- AlGa$_4$NP$_4$ in P1, #1, -1.6% biaxial strain in the (001) plane: GFN1-xTB (tight binding) V/N 20 Å³/atom
- ordered Si$_{0.5}$Ge$_{0.25}$Sn$_{0.25}$ in P2/m, #10: GGA-PBEsol V/N 24 Å³/atom
- GaAs5Se6Te3 in P3m1, -3% biaxial strain in the (0001) plane: rev-vdW-DF2 V/N 24 Å³/atom
- C$_7$H$_7$NO$_3$Se in P$\bar{1}$, #2: rVV10 V/N 10 Å³/atom
- Zn3P2 in R-3c: GGA-PBEsol V/N 16 Å³/atom; vs observed: Zn3P2 (P42/nmc): volume = 18.59 Å³/atom (diffraction)
- In$_2$TiN$_3$ (indium titanium nitride) in Cmmm, #65: r²SCAN+SOC V/N 12 Å³/atom
- Sr$_2$BaNbO$_6$ (strontium barium niobium oxide) in C2/m, #12: r²SCAN V/N 16 Å³/atom
- MoAlO$_2$ (molybdenum aluminum oxide) in R$\bar{3}$m, #166: GGA-PBEsol V/N 11 Å³/atom
- Au2InSb in P-1: GGA-PBEsol V/N 21 Å³/atom
- Ni$_2$SnBi intermetallic in P3m1, #156: SevenNet-l3i5 (machine-learned potential) V/N 19 Å³/atom
- MoSiO$_2$ in P3m1, #156, at 2 GPa: r²SCAN+rVV10 V/N 11 Å³/atom
- Ti$_2$Nb$_2$MoNi intermetallic in P4mm, #99, -3% biaxial strain in the (110) plane: SevenNet-l3i5 (machine-learned potential) V/N 16 Å³/atom
- CaCdPH in P6$_3$mc, #186, +2% biaxial strain in the (0001) plane: HSE V/N 20 Å³/atom
- Ag$_3$In intermetallic in I4/mmm, #139, -1.6% uniaxial strain along [001]: BLYP V/N 21 Å³/atom; vs observed: unstrained Ag3In (Pm-3m): volume = 17.79 Å³/atom (diffraction)
- Sr$_2$SnS$_3$ (strontium tin sulfide) in C2/c, #15: SevenNet-l3i5 (machine-learned potential) V/N 27 Å³/atom
- TiPtSi (titanium platinum silicide) in P6$_3$mc, #186: r²SCAN+rVV10 V/N 15 Å³/atom